First-principles data

* KNaSO$_{4}$ (P$\bar{3}$m1, No. 164): r2SCAN meta-GGA crystallographic density D$_{x}$ 2.72 g cm⁻³, decomposition energy ΔE$_{d}$ (compound minus competing phases) 34 meV atom⁻¹, energy of cohesion 4.30 eV/atom
* PdAg$_{10}$Sb (C2/m, No. 12): DFT (PBEsol) B$_{0}$ 116 GPa
* RbCaAs (P4/nmm): r²SCAN+rVV10 atomic volume 34.4 Å³/atom
* ordered In$_{0.5}$Al$_{0.5}$F$_{3}$(01$\bar{1}$2) surface (R$\bar{3}$, No. 148), against: InP: r²SCAN+rVV10 ionization potential (semilocal DFT) 11.29 eV, electron affinity at the semilocal level 5.05 eV
* high-temperature monoclinic bismuth(III) phosphate: DD-r²SCANH with spin-orbit coupling calculated E$_{g}$ 5.79 eV; vs observed: band gap = 4.54 eV (powder, diffuse reflectance)
* CuSnF$_{6}$ (P$\bar{1}$, No. 2): r2SCAN meta-GGA magnetic moment per atom 0.00 μB/atom
* Mg$_{4}$Rh$_{3}$PtGa (I4mm, No. 107): r2SCAN meta-GGA magnetic moment per atom 0.00 μB/atom
* RhOF (P2$_{1}$/c, No. 14): r2SCAN meta-GGA shear elastic modulus 63.7 GPa, Young's modulus (Y) 170 GPa
* RbSnBr3 (Pna21): r²SCAN+rVV10 crystallographic density D$_{x}$ 4.10 g cm⁻³, decomposition energy ΔE$_{d}$ (compound minus competing phases) 23 meV atom⁻¹, energy of cohesion 3.06 eV/atom
* antiperovskite Mn$_{3}$GaC: DFT (PBEsol) site magnetic moment (max.) 1.14 Bohr magnetons, μ$_{0M}$ 0.84 T, absolute value of the spin polarization at E$_{F}$ 38 %, energy change from FM to the most stable non-FM ordering 14 meV per magnetic atom; vs observed: ordered moment = 1.54 μB (powder, for Mn, 150 K, neutron diffraction), saturation moment per atom = 0.852 μB (cubic perovskite, ferromagnetic cubic phase)
* MoSe$_{2}$ with a MoS$_{2}$ content of 40% and niobium doping of 10^20.6 cm⁻³, for a growth temperature of 1100 °C and an anion share of 0.65: VASP (PBEsol with hybrid band edges) base-10 logarithm of the hole concentration per cm³ 20.60, acceptor binding energy 0.159 eV, supersaturation Δμ -0.0138 eV
* lithium permanganate (LiMnO$_{4}$) (Cmcm, No. 63): r²SCAN+rVV10 atomic volume 11.5 Å³/atom; vs observed: volume = 12.27 Å³/atom (diffraction)